First-principles data

Tl₂SiSe₃ (P1̄, no. 2), (001) in-plane biaxial strain of -2.4% / PBEsol (remark: without LO-TO splitting) / ω_max(Γ): 446 cm⁻¹
BaSiF₆ (R3̄m, no. 166) / PBEsol (remark: without LO-TO splitting) / ω_max(Γ): 709 cm⁻¹
ZrGa₂ (P6/mmm, no. 191), +3% shear, axes [0001] and [112̄0] / HSE06 (remark: without LO-TO splitting) / ω_max(Γ): 301 cm⁻¹
BaCaSi₄ (I4̄m2, no. 119) / PET-OMat-S (machine-learned potential) (remark: without LO-TO splitting) / ω_max(Γ): 467 cm⁻¹
Cu2CdPbS2Se2 (Fmm2) / r²SCAN (remark: without LO-TO splitting) / ω_max(Γ): 273 cm⁻¹
Rb₂NbF₄ (I4/mmm, no. 139), with the lattice vectors of Cs₂NbF₄ / PET-MAD-S 1.6 (machine-learned potential) (remark: without LO-TO splitting) / ω_max(Γ): 456 cm⁻¹
HfZrTiSe₆ (P312, no. 149) / rVV10 (remark: without LO-TO splitting) / ω_max(Γ): 239 cm⁻¹
Sc₄As₃Te (Cmmm, no. 65) / PBEsol (remark: without LO-TO splitting) / ω_max(Γ): 279 cm⁻¹
LaYCo (Immm, no. 71), +0.8% axial strain in the [100] direction / PET-OMat-S (machine-learned potential) (remark: without LO-TO splitting) / ω_max(Γ): 175 cm⁻¹
GaAlNAs (P4̄m2, no. 115) / HSE06 (remark: without LO-TO splitting) / ω_max(Γ): 576 cm⁻¹
B₂NAs (P4̄m2, no. 115), +1.6% axial strain in the [001] direction / r²SCAN (remark: without LO-TO splitting) / ω_max(Γ): 856 cm⁻¹
Pd₅Sn (R32, no. 155), with the lattice vectors of Au₅Sn / r²SCAN (remark: without LO-TO splitting) / ω_max(Γ): 121 cm⁻¹
Zr₃CoZn₂ (P4/mmm, no. 123) / r²SCAN (remark: not the ground state; doubtful; without LO-TO splitting) / ω_max(Γ): 221 cm⁻¹
HfZrV₂Si₂ (I4mm, no. 107), with the lattice vectors of HfZrNb₂Si₂ / r²SCAN (remark: without LO-TO splitting) / ω_max(Γ): 327 cm⁻¹
KHS (I4/m, no. 87) / r²SCAN (remark: without LO-TO splitting) / ω_max(Γ): 2472 cm⁻¹
PdAuAgIn (P4₂/mmc, no. 131) / PBEsol (remark: without LO-TO splitting) / ω_max(Γ): 172 cm⁻¹
Cu2ZnSiS2Te2 (C2), +1.5% biaxial strain in the (001) plane, other dimensions held / r²SCAN (remark: without LO-TO splitting) / ω_max(Γ): 438 cm⁻¹
delta1-MoN, +3.6% shear, axes [112̄0] and [0001] / r²SCAN (remark: without LO-TO splitting) / ω_max(Γ): 547 cm⁻¹
Ga5NP3As (Imm2) / r²SCAN (remark: without LO-TO splitting) / ω_max(Γ): 465 cm⁻¹
VNi₅ (C2/m, no. 12) / PBEsol (remark: without LO-TO splitting) / ω_max(Γ): 285 cm⁻¹
wurtzite InP (P63mc), -0.75% uniaxial strain along [1-100] / GFN1-xTB (tight binding) (remark: without LO-TO splitting) / ω_max(Γ): 338 cm⁻¹ [measured: unstrained InP (zinc blende (B3), F-43m): highest zone-centre phonon 306.9 cm⁻¹ (confocal micro-Raman)]
Li2SnO3 (Cmmm) / rigid-ion Morse (force field) (remark: without LO-TO splitting) / ω_max(Γ): 743 cm⁻¹
Nb₃V₂Cr (Cmmm, no. 65), (001) in-plane biaxial strain of +3.6% / PET-MAD-S 1.6 (machine-learned potential) (remark: without LO-TO splitting) / ω_max(Γ): 242 cm⁻¹
Ba₂PbS₃ (P3̄m1, no. 164) / r²SCAN (remark: without LO-TO splitting) / ω_max(Γ): 238 cm⁻¹
BaFe₂C₂ (I4/mmm, no. 139) / PBEsol (remark: without LO-TO splitting) / ω_max(Γ): 628 cm⁻¹
KTlS (P2₁/m, no. 11) / LDA (remark: without LO-TO splitting) / ω_max(Γ): 215 cm⁻¹
ilmenite-type ZnSiO3 (R-3), -1.5% uniaxial strain along [1-100] / PBEsol (remark: without LO-TO splitting) / ω_max(Γ): 780 cm⁻¹
Ag₃PS₄ (P4̄3m, no. 215), (111) in-plane biaxial strain of +1.5% / PET-MAD-S 1.6 (machine-learned potential) (remark: without LO-TO splitting) / ω_max(Γ): 468 cm⁻¹
RbLi₂SbBr₆ (R3̄, no. 148), (0001) in-plane biaxial strain of -1.6% / PET-MAD-S 1.6 (machine-learned potential) (remark: without LO-TO splitting) / ω_max(Γ): 262 cm⁻¹
Si₅C (P3m1, no. 156) / PET-OMAD-S (machine-learned potential) (remark: without LO-TO splitting) / ω_max(Γ): 727 cm⁻¹
HfTaGaC (P3̄m1, no. 164), (112̄0) in-plane biaxial strain of +1% / r²SCAN (remark: without LO-TO splitting) / ω_max(Γ): 643 cm⁻¹
NaRhCl6 (R-3) / WC (remark: without LO-TO splitting) / ω_max(Γ): 337 cm⁻¹